{"formula": "KNaSmNbO5", "sg": "#129", "xc": "PBEsol", "largest single-site spin moment (m_max) [μ_B]": 4.991}
{"formula": "MgCdZn2Te4", "sg": "Pm", "case": "As substituting for Te (next to 1 Cd, 2 Mg and 1 Zn), 6.25% As", "xc": "DSH", "largest single-site spin moment (m_max) [μ_B]": 0.164}
{"formula": "Co2TeO3Cl2", "case": "sheet", "xc": "r²SCAN", "largest single-site spin moment (m_max) [μ_B]": 2.623}
{"formula": "Co3Ag2Al", "sg": "#12", "case": "(100)-oriented surface, 16.2 Å film", "xc": "PBEsol", "largest single-site spin moment (m_max) [μ_B]": 1.695}
{"formula": "Ca2CoTeO6", "sg": "P21/c", "case": "(010) surface, 5.6 Å film", "xc": "r2SCAN+rVV10", "largest single-site spin moment (m_max) [μ_B]": 2.620}
{"formula": "NiZrF6", "sg": "R-3", "xc": "PBEsol+SOC", "largest single-site spin moment (m_max) [μ_B]": 1.696, "largest magnitude of the atomic orbital moment μL [μ_B]": 0.165}
{"formula": "3R-LaCuO2", "case": "Bi substituting for Cu, 1 in 8", "xc": "HSE06", "remark": "doubtful: the result may have an error that comes from the set-up or the analysis", "largest single-site spin moment (m_max) [μ_B]": 0.311}
{"formula": "Al4P2AsSb", "sg": "#156", "case": "neutral Al monovacancy (next to 1 As and 3 Sb), 72-atom cell", "xc": "HSE06", "largest single-site spin moment (m_max) [μ_B]": 0.165}
{"formula": "alpha-NiMoO4", "sg": "C2/m", "xc": "r2SCAN+rVV10", "largest single-site spin moment (m_max) [μ_B]": 1.654, "expt.": "ordered moment 1.45 μB (for Ni, 1.5 K, neutron powder diffraction)"}
{"formula": "MgMnO2", "sg": "C2/m", "xc": "PBEsol", "largest single-site spin moment (m_max) [μ_B]": 4.218}
{"formula": "CuBS2", "sg": "#122", "case": "Au substituting for B, 1 in 8", "xc": "LDA", "largest single-site spin moment (m_max) [μ_B]": 0.000}
{"formula": "elpasolite Rb2NaCuF6", "xc": "TASK", "largest single-site spin moment (m_max) [μ_B]": 1.144}
{"formula": "KAgReBr6", "sg": "#149", "xc": "TM", "largest single-site spin moment (m_max) [μ_B]": 2.310}
{"formula": "K3HWOS4", "sg": "#31", "case": "P substituting for S (site 2 of 3), 1 in 16", "xc": "PBEsol", "remark": "doubtful: two programs disagree under PBEsol", "largest single-site spin moment (m_max) [μ_B]": 0.118}
{"formula": "EuTiO3Cl", "case": "(100) film, about 9 Å thick, with Se for the outermost O", "xc": "HSE12", "largest single-site spin moment (m_max) [μ_B]": 6.014}
{"formula": "Sr8RuIrO12", "sg": "R-3", "xc": "MVS", "largest single-site spin moment (m_max) [μ_B]": 2.028}
{"formula": "Ba2LaRhO6", "sg": "#225", "xc": "HSE06", "largest single-site spin moment (m_max) [μ_B]": 1.195}
{"formula": "CuMoO4-III", "xc": "vdW-DF2", "remark": "not the ground state", "largest single-site spin moment (m_max) [μ_B]": 0.001}
{"formula": "V2Si2O7", "sg": "#227", "xc": "PBEsol", "largest single-site spin moment (m_max) [μ_B]": 1.653}
{"formula": "NbRhCoGa", "sg": "#216", "xc": "HSE06", "largest single-site spin moment (m_max) [μ_B]": 1.841}
{"formula": "Ti5RhPd4", "sg": "P4/mmm", "case": "V substituting for Ti (site 1 of 3), 1 in 20", "xc": "r²SCAN", "largest single-site spin moment (m_max) [μ_B]": 2.180}
{"formula": "NaLiCuF6", "sg": "#149", "case": "(11-20)-oriented surface, 10.1 Å film", "xc": "HSE06", "largest single-site spin moment (m_max) [μ_B]": 1.290}
{"formula": "NpS2", "sg": "P4/nmm", "case": "(001) surface, 14.9 Å film", "xc": "HISS", "largest single-site spin moment (m_max) [μ_B]": 3.607}
{"formula": "VMnAl2", "sg": "#216", "case": "(110)-oriented surface, 16.6 Å film", "xc": "PBEsol", "largest single-site spin moment (m_max) [μ_B]": 1.786}